{"formula": "Nb₂Sn₃SSe₉", "sg": "P3m1", "case": "ε_biax = +4.5% in the (0001) plane, all other strains zero", "xc": "r²SCAN+rVV10", "mean distance to the closest neighbouring atom [Å]": 2.696, "minimum first-shell distance around Nb [Å]": 2.679, "largest Nb–ligand distance in the first coordination shell [Å]": 2.681}
{"formula": "Ta₄VTi₅", "sg": "P4/mmm", "case": "keeping the Ta₄VMn₅ lattice", "xc": "DFT (r2SCAN)", "average DOS within approximately ±0.2 eV of the Fermi level [states/eV per atom]": 1.421}
{"formula": "Zr4RuAu", "sg": "P4/mmm", "xc": "DFT (r2SCAN)", "a-axis length [Å]": 3.276, "c-axis length [Å]": 11.24, "volumetric mass density [g cm⁻³]": 9.125, "mean distance to the closest neighbouring atom [Å]": 2.910}
{"formula": "TiSn₂", "sg": "Fddd", "case": "keeping the MoSn₂ lattice", "xc": "SCAN+rVV10", "average DOS within approximately ±0.4 eV of the Fermi level [states/eV per atom]": 0.666}
{"formula": "FePt2Ni", "sg": "P4/mmm", "case": "-0.5% uniaxial strain along [100]", "xc": "DFT-PBEsol", "cell volume per atom [Å3/atom]": 13.2}
{"formula": "Rh5Co", "sg": "P4/mmm", "xc": "PBEsol+DMFT", "calculated band gap [eV]": 0.00}
{"formula": "C7H7IN2O", "sg": "P-1", "case": "at 2 GPa", "xc": "DFT (LDA)", "calculated minimum direct energy gap [eV]": 3.479}
{"formula": "wurtzite-derived Mg₂PN₃", "case": "under biaxial strain of -2.4% in the (100) plane", "xc": "DD-r²SCANH", "calculated minimum direct energy gap [eV]": 6.879}
{"formula": "NiSc", "sg": "Pm-3m", "xc": "DFT (LDA)", "cell volume per atom [Å3/atom]": 14.6, "experiment": "volume = 15.94 Å³/atom (diffraction)"}
{"formula": "Pb₅Sn₂Se₇", "sg": "Immm", "case": "ordered Immm structure with 29% unlike-atom pairs", "xc": "BLYP", "calculated minimum direct energy gap [eV]": 0.290}
{"formula": "MoF₆", "sg": "Im-3m", "case": "6 GPa", "xc": "evGW0@r²SCAN", "calculated minimum direct energy gap [eV]": 8.814}
{"formula": "AlB2-type TaB₂", "sg": "P6/mmm", "case": "under biaxial strain of +3% in the (10-10) plane", "xc": "TM", "R at 589 nm [%]": 71.42, "n(589 nm)": 1.952, "589 nm extinction coefficient": 4.314, "n(193 nm)": 2.168, "193 nm extinction coefficient": 2.047}
{"formula": "Pb₆SSe₂Te₃", "sg": "C2/m", "xc": "DFT-PBEsol", "remark": "doubtful", "hole effective mass (harmonic mean over directions) [mₑ]": 0.105}
{"formula": "MgMnTeO₆", "sg": "P312", "case": "4 GPa", "xc": "PET-OMat-S (machine-learned potential)", "remark": "not the ground state", "cell volume per atom [Å3/atom]": 10.9}
{"formula": "TaPd₂Au", "sg": "I4/mmm", "xc": "hybrid DFT (HSE06)", "remark": "without LO-TO splitting", "highest phonon wavenumber at q = 0 (without LO–TO splitting) [1/cm]": 198}
{"formula": "scheelite-type LuVO4", "sg": "I41/a", "case": "+1% uniaxial strain along [110]", "xc": "DFT (r2SCAN)", "c-axis length [Å]": 10.98, "volumetric mass density [g cm⁻³]": 7.026, "mean distance to the closest neighbouring atom [Å]": 1.825, "minimum first-shell distance around Lu [Å]": 2.306, "largest Lu–ligand distance in the first coordination shell [Å]": 2.344, "average Poisson strain [%]": -0.346, "experiment": "unstrained LuVO4 (zircon type, I41/amd): density = 6.23 g/cm³"}
{"formula": "perovskite YScO₃", "xc": "DFT (r2SCAN)", "photon energy at which the absorption coefficient reaches 10 μm⁻¹ [eV]": 5.442, "R at 589 nm [%]": 12.90, "n(589 nm)": 2.121, "589 nm extinction coefficient": 0.000, "n(193 nm)": 2.855}
{"formula": "Mg₂PbZnTe₄", "sg": "Pm", "case": "+0.5% uniaxial strain parallel to [100]", "xc": "DFT (r2SCAN)", "median optical excitation energy [eV]": 4.375, "elastic strain energy [meV per atom]": 0.079, "uniaxial stress (tension positive) [GPa]": 0.167}
{"formula": "In₂AlSb₂As", "sg": "P3m1", "xc": "DFT (LDA)", "cell volume per atom [Å3/atom]": 29.7}
{"formula": "NiCu₆Al", "sg": "P4/mmm", "xc": "DFT (LDA)", "average DOS within approximately ±0.2 eV of the Fermi level [states/eV per atom]": 0.414}
{"formula": "n-butane (C₄H₁₀)", "case": "under biaxial strain of -2.4% in the (001) plane", "xc": "SCAN0", "calculated band gap [eV]": 9.51}
{"formula": "Ba₄Zr₃S₁₀", "sg": "I4/mmm", "case": "+1.5% uniaxial strain parallel to [110]", "xc": "hybrid DFT (HSE06)", "calculated minimum direct energy gap [eV]": 1.539, "elastic strain energy [meV per atom]": 1.578, "uniaxial stress (tension positive) [GPa]": 1.280}
{"formula": "TiSi3O8", "sg": "P2/m", "xc": "DFT (r2SCAN)", "calculated band gap [eV]": 1.59}
{"formula": "Ca₂TiBiO₆", "sg": "R3", "xc": "DFT (r2SCAN)", "average DOS within approximately ±0.2 eV of the Fermi level [states/eV per atom]": 0.320}